DFT results

CsOsF₆ (cesium hexafluoroosmate(V)) in R3̄m, #166 / HSE / calculated lowest direct bandgap 3.84 eV
Sr2RhIrGa4 in Amm2 / r²SCAN / Rh–Ga nearest-neighbor distance 2.55 angstrom / Ir–Ga nearest-neighbor distance 2.56 angstrom / Sr–Rh nearest-neighbor distance 3.03 angstrom / Sr–Ir nearest-neighbor distance 3.05 angstrom
Ca₄Ir₇As₆ in Im3̄m, #229 / r²SCAN / perceptual lightness L* 74 / colour parameter a* 6 / CIE 1976 b* coordinate -2 / colour coordinate C* (CIELAB) 7
Mg(NH₃)₂Cl₂ (magnesium chloride diammoniate) in Imma, #74 / r2SCAN+rVV10 / modulus of elasticity in shear 12.1 GPa / Young's modulus E 31.1 GPa / Poisson's ratio σ 0.29 / mass per unit volume 1.77 g/cc / bulk modulus of elasticity 24.5 GPa / universal anisotropy index (5G_V/G_R + K_V/K_R − 6) 0.79
YCo₆Sn₆ in P6/mmm, #191 / r²SCAN / electronic density of states N(E_F) with SO coupling 0.61 per eV per atom
NiPtZn₃Sn₂ in P6₃/mmc, #194 / r²SCAN / nearest-neighbour spacing d(Zn–Zn) 2.42 angstrom / Ni–Zn nearest-neighbor distance 2.44 angstrom / Ni–Sn nearest-neighbor distance 2.63 angstrom / Pt–Zn nearest-neighbor distance 2.65 angstrom
C₁₉H₁₄O₂S₃ in P1̄, #2 / r2SCAN+rVV10 / m_e* at 17° from b 4.2 m_e / electron effective mass at 23° from [101] 14 m_e / electron effective mass at 10° from [101̄] 30 m_e
Ca₂Cu₂ZrS₅ in C2/m, #12 / HSE / calculated VBM–CBM gap 0.8 eV
CuZrTiO₅ in P2₁2₁2₁, #19 / r²SCAN / effective mass of electrons 6.90 m_e
K₂NiVS₄ in Fddd, #70 / r2SCAN+rVV10 / average spin moment m_s per Ni site including the moments it induces 1 Bohr magnetons
Sr₃Ge₂O₇ in I4/mmm, #139 / r2SCAN shifted to the HSE06 gap / direct absorption onset at α = 1 μm⁻¹ 3.96 eV / calculated E_onset − E_g 0.58 eV / direct absorption onset at α = 10 μm⁻¹ 6.38 eV / optical absorption coefficient for vertical transitions at a wavelength of 589 nm 0.00 per μm / ideal solar conversion efficiency of a 0.5 micron thick PV cell without phonon-assisted absorption 0.0 %
La₂Rh₄AlSi₃ in P4̄m2, #115 / r²SCAN / number of electrons in occupied 5d states per La atom 2.1 / normalized first moment of the occupied La 5d projected density of states about E_F -2.80 eV / number of electrons in occupied 4f states per La atom 0.2 / normalized first moment of the occupied La 4f projected density of states about E_F -2.08 eV / number of electrons in occupied 4d states per Rh atom 8.4 / normalized first moment of the occupied Rh 4d projected density of states about E_F -3.03 eV
Ba(NH₃)₂Br₂ in R3̄m, #166 / r2SCAN+rVV10 shifted to the HSE06 gap / direct absorption onset at α = 1 μm⁻¹ 5.68 eV / calculated E_onset − E_g 0.08 eV / direct absorption onset at α = 10 μm⁻¹ 6.41 eV / optical absorption coefficient for vertical transitions at a wavelength of 589 nm 0.00 per μm / ideal solar conversion efficiency of a 0.5 micron thick PV cell without phonon-assisted absorption 0.0 %
Na₂BaSnO₄ in I4̄2m, #121 / HSE / calculated VBM–CBM gap 4.2 eV
Mn₂Co₂NiRhGa₂ in P4̄m2, #115 / r²SCAN / interband imaginary permittivity ε″ at 0.5 eV 41 / interband imaginary permittivity ε″ at 0.75 eV 24 / interband imaginary permittivity ε″ at 1 eV 19 / interband imaginary permittivity ε″ at 1.25 eV 16 / interband imaginary permittivity ε″ at 1.5 eV 15 / interband imaginary permittivity ε″ at 2 eV 23
FeCrO₂Br₂ in Pmm2, #25 / r2SCAN+U+rVV10 / depth of the opposite-spin VBM below the overall VBM 0.26 eV / CBM offset between the two spin channels 0.05 eV
Ba₃Sr₃Sb₂As₄ in P6̄2m, #189 / r2SCAN+rVV10 / effective mass of electrons 0.32 m_e
Pa₂PuO₆ in P3̄m1, #164 / r²SCAN / magnetization 0.57 T / electron spin polarisation at ε_F 100 %
Ca₂Al₃Sn in R3̄m, #166 / r²SCAN / modulus of elasticity in shear 38.2 GPa / Young's modulus E 93.2 GPa / Poisson's ratio σ 0.22 / mass per unit volume 3.43 g/cc / bulk modulus of elasticity 53.8 GPa / universal anisotropy index (5G_V/G_R + K_V/K_R − 6) 0.55
NdGa in Cmcm / r²SCAN / Nd-5d N(E_F) per eV per Nd atom 1.03 / Ga-4s N(E_F) per eV per Ga atom 0.010 / Ga-4p N(E_F) per eV per Ga atom 0.44
LaAs₂ (lanthanum diarsenide) in Cmce, #64 / r2SCAN+rVV10 / volume 25 Å³ per atom [measured: LaAs2 (Cc): volume = 24.90 Å³/atom (295 K, diffraction)]
Cs₆OsP₄ in P6₃mc, #186 / r2SCAN+rVV10 / average Cs Bader charge 0.67 e / average Os Bader charge 0.01 e / average P Bader charge -1.00 e
Eu4Pa3O12 in P1 / r²SCAN / magnitude of the Eu spin magnetic moment with spin-orbit coupling 6.42 Bohr magnetons / net spin moment with SOC 26.88 μB per formula unit
NH₄Zn₄(NH₃)(PO₄)₃ in P1̄, #2 / r²SCAN / volume 11 Å³ per atom
Cs2Pb2Ti2O7 in P-3m1 / r2SCAN shifted to the HSE06 gap with spin–orbit coupling / refractive index perpendicular to the c axis at 589 nm 2.02 / real part of the refractive index for E ∥ c at 589 nm 1.91
Sc₂TiNi₂ in Immm, #71 / r²SCAN / number of electrons in occupied 3d states per Sc atom 1.8 / normalized first moment of the occupied Sc 3d projected density of states about E_F -1.78 eV / number of electrons in occupied 3d states per Ti atom 3.0 / normalized first moment of the occupied Ti 3d projected density of states about E_F -1.58 eV / number of electrons in occupied 3d states per Ni atom 8.8 / normalized first moment of the occupied Ni 3d projected density of states about E_F -2.49 eV
La₃Ga₈ in Immm, #71 / r²SCAN / mean Bader atomic volume of lanthanum 23.9 Å³ / mean Bader atomic volume of gallium 21.4 Å³
Ti2PtGe2 in C2/m / r²SCAN / Pt–Ge nearest-neighbor distance 2.42 angstrom / Ti–Ge nearest-neighbor distance 2.62 angstrom
Sr₂VMoO₆ in Cmmm, #65 / HSE / calculated lowest direct bandgap 1.02 eV
LaZr₃F₁₅ in R3m, #160 / HSE / calculated VBM–CBM gap 8.3 eV
ScRhPtGa in I4̄m2, #119 / r²SCAN / abs. cross section per particle volume (small sphere in water, 400–700 nm) 17 μm²/μm³ / abs. cross section per particle volume (small sphere in water, 700–1350 nm) 3.9 μm²/μm³
Sc₃Rh₅Si₂ in P4/mbm, #127 / r²SCAN / number of electrons in occupied 3d states per Sc atom 1.7 / normalized first moment of the occupied Sc 3d projected density of states about E_F -2.43 eV / number of electrons in occupied 4d states per Rh atom 8.4 / normalized first moment of the occupied Rh 4d projected density of states about E_F -3.07 eV / number of electrons in occupied 3p states per Si atom 2.7 / normalized first moment of the occupied Si 3p projected density of states about E_F -4.67 eV